Computed values

At the r²SCAN+SOC level, TiCo₂Ge (titanium cobalt germanide) [Fm-3m, No. 225] (-1% isotropic strain within the (110) plane) shows a magnetic moment of 0.50 μB per atom. In the lab, unstrained TiCo2Ge (Fm-3m) shows a saturation moment per atom of 0.4975 μB (polycrystal, 2 K, SQUID-VSM saturation magnetization).

According to OFR2, MgScInSi [Pmmm] (on the lattice of MgScInAl) has a density of states within about 0.2 eV of the Fermi level of 0.465 states/eV per atom and a mean Fermi velocity of 6.057 10⁵ m/s.

At the GFN1-xTB (tight binding) level, ordered Ge₀.₇₅Si₀.₂₅ [P3m1, No. 156] (+1% isotropic strain within the (0001) plane) shows a volume of 24.1 Å³ per atom.

At the DFT-HSE06 level, K₂N₃I [P4/mbm, No. 127] shows a computed band gap of 5.02 eV.